[rSCAN] HfZrAsP [P-6m2, no. 187]: N(E) within ~0.2 eV of EF = 0.255 states/eV per atom
[GGA-PBEsol] RbUO3Cl [P21/m], +1% uniaxial strain along [100] (remark: without LO-TO splitting): top zone-centre optical mode = 818 1/cm
[GGA-PBEsol] Zn2V3MnO8 [R-3m, no. 166], +1.5% biaxial strain in the (0001) plane: volume = 10.6 Å³ per atom
[r²SCAN] V5CuFe4 [P4/mmm] (remark: doubtful: it relaxed to a cell whose proportions differ from the given one's by over 8%): stiffness matrix element C13 = 70.10 GPa, stiffness matrix element C33 = 196.2 GPa, stiffness matrix element C44 = 101.4 GPa, maximum spin magnetic moment on a single atom = 2.570 Bohr magnetons, orbital magnetic moment of the most magnetic element = 0.042 Bohr magnetons, ν_VRH = 0.194
[SevenNet-l3i5 (machine-learned potential)] CoNi2Ga [P4/mmm, no. 123], -3% biaxial strain in the (001) plane, other dimensions held: ΔE vs. the undeformed cell = 26.74 meV/atom, avg. in-plane stress (+ = tension) = -13.50 GPa
[LAK] Sc2VPO8 [I-4m2, no. 119], at 6 GPa: calculated min. direct gap = 3.195 eV [experiment: ScV0.5P0.5O4 (alloy, I41/amd) at ambient pressure: band gap = 3.46 eV (295 K, diffuse reflectance)]
[BEEF-vdW] In2CoNiSb2 [R3m, no. 160]: N(E) within ~0.2 eV of EF = 0.435 states/eV per atom
[PET-OMAD-S (machine-learned potential)] Au2In2Sb [P3m1]: volume = 23.7 Å³ per atom
[WC] Nb2MoO8 [C2/m, no. 12] (remark: doubtful: it includes the strain energy of another functional's geometry): enthalpy of formation = -2.43 eV atom⁻¹
[GGA-PBEsol] MnCo4Al5 [P4/mmm, no. 123]: enthalpy of formation = -0.55 eV atom⁻¹
[MACE-MPA-0 (machine-learned potential)] Zr2AgAuZn4 [Amm2, no. 38]: enthalpy of formation = -0.29 eV atom⁻¹
[LDA] Hg2InAlCl4 [Cm]: effective mass of electrons = 0.60 m₀
[PET-OMAD-S (machine-learned potential)] Nb2Ga [I4/mmm, no. 139]: Voigt–Reuss–Hill shear modulus = 53.07 GPa, VRH Young's modulus = 142.5 GPa, stiffness matrix element C11 = 211.5 GPa, stiffness matrix element C12 = 155.9 GPa, stiffness matrix element C13 = 97.99 GPa, stiffness matrix element C33 = 231.8 GPa
[GGA-PBEsol] La6P2SbAs3 [Cm, no. 8]: enthalpy of formation = -1.48 eV atom⁻¹
[PET-OMat-S (machine-learned potential)] CaCu2GeSe4 [I-4, no. 82]: volume = 25.1 Å³ per atom
[BEEF-vdW] YSc2Hf3N6 [C2/m, no. 12], +1% biaxial strain in the (010) plane: N(E) within ~0.4 eV of EF = 0.249 states/eV per atom
[PET-OMat-S (machine-learned potential)] zinc tin antimonide [I-42d, no. 122]: enthalpy of formation = -0.05 eV atom⁻¹
[HSE] PbS [P63mc]: calculated min. direct gap = 0.867 eV [experiment: PbS (rocksalt, Fm-3m): smallest direct gap = 0.41 eV (300 K)]
[r²SCAN] Ti3Ir [Immm, no. 71]: calculated band gap = 0.00 eV [experiment: Ti3Ir (Pm-3n): band gap = 0 eV (a metal, no gap)]
[CHGNet 0.3.0 (machine-learned potential)] Ni4CoCu3O8 [R-3m, no. 166]: volume = 11.1 Å³ per atom
[BEEF-vdW] VMn3Te8 [R-3m, no. 166] (remark: doubtful: it includes the strain energy of another functional's geometry): enthalpy of formation = -0.23 eV atom⁻¹
[WC] MgGeAs2 [I-42d], at 1 GPa: volume = 24.8 Å³ per atom
[r²SCAN] hexagonal-diamond germanium, +1.5% biaxial strain in the (11-20) plane: ΔE vs. the undeformed cell = 5.217 meV/atom, avg. in-plane stress (+ = tension) = 2.487 GPa
[GGA-PBEsol] Zr8In4Cd3Ga [I4/mmm, no. 139]: volume = 20.6 Å³ per atom